[r2SCAN+U] Sr2CoGaO5 in Cc: atomic volume = 13.4 Å^3/atom
[HSE06+D3] GeSi2Te5 in P2_1/c: atomic volume = 29.4 Å^3/atom
[r²SCAN] In7Si in P21/m: atomic volume = 25.6 Å^3/atom
[r²SCAN] SrNb2 in P21/m: atomic volume = 30.8 Å^3/atom
[r²SCAN] Y3MgSn2 in P312: atomic volume = 26.7 Å^3/atom
[r²SCAN] Ba3(AsO4)2 in R-3m: atomic volume = 15.8 Å^3/atom [observed: volume 15.63 Å³/atom (diffraction)]
[r2SCAN+U+rVV10] NiCo2SnO6 in Pna2_1: atomic volume = 10.4 Å^3/atom
[r2SCAN+rVV10] ZnGaPO in Pna2_1: atomic volume = 15.4 Å^3/atom
[r²SCAN] WCuSi2 in Cm: atomic volume = 12.9 Å^3/atom
[r2SCAN+rVV10] NiAs2S4 in P21/c: atomic volume = 20.8 Å^3/atom
[r²SCAN] Mn2Ni2SiSb in I-42d: atomic volume = 15.3 Å^3/atom
[r²SCAN] Na4MoSe5 in P1: atomic volume = 26.2 Å^3/atom
[r²SCAN] InThMo2N5 in P2_1/m: atomic volume = 12.6 Å^3/atom
[r2SCAN+rVV10] PtSnO in R32: atomic volume = 17.9 Å^3/atom
[r²SCAN] In2Al3N5 in P6_3mc: atomic volume = 12.4 Å^3/atom
[r2SCAN+rVV10] TiTeF8 in P2_1/c: atomic volume = 14.3 Å^3/atom
[r²SCAN] YZrMnB6 in Pbam: atomic volume = 9.8 Å^3/atom
[r²SCAN] BaCO3 in P-62m: atomic volume = 14.7 Å^3/atom [observed: BaCO3 (Pnma): volume 15.19 Å³/atom (diffraction)]
[r²SCAN] Sc3CrC4 in P63/mmc: atomic volume = 11.7 Å^3/atom
[r²SCAN] Co2Be in I4/mcm: atomic volume = 9.4 Å^3/atom
[r2SCAN+rVV10] RuRhInSb4 in P-1: atomic volume = 23.4 Å^3/atom
[r²SCAN] Ba2CuO2(BO3) in C2/m: atomic volume = 16.1 Å^3/atom
[r²SCAN] AlMoO3 in R-3: atomic volume = 9.7 Å^3/atom
[r2SCAN+D4] C26H26O2N10S14 in P-1: atomic volume = 12.3 Å^3/atom
[r2SCAN+U] LiFeV2O7 in Cc: atomic volume = 13.0 Å^3/atom
[r2SCAN+rVV10] FeHfZrS5 in P2/c: atomic volume = 21.6 Å^3/atom
[r²SCAN] Pd2O3 in P2/m, no spin: atomic volume = 11.3 Å^3/atom
[r2SCAN+U] Mn4AlB5O12Te in I-4: atomic volume = 11.4 Å^3/atom
[r²SCAN] CoTeO4 in P21/c: atomic volume = 11.1 Å^3/atom
[r2SCAN+U] Ba2NiPdO5 in P2_1/c: atomic volume = 16.0 Å^3/atom
[r²SCAN] RuO2 in P42/mnm: atomic volume = 10.5 Å^3/atom [observed: volume 10.46 Å³/atom (diffraction)]
[r²SCAN] Fe2ScIrO6 in P-3m1: atomic volume = 11.1 Å^3/atom